According to DFT-PBEsol, LiF (Fm-3m) has an atomic volume of 8.0 Å³/atom. Experimentally, it has a volume of 8.17 Å³/atom (diffraction).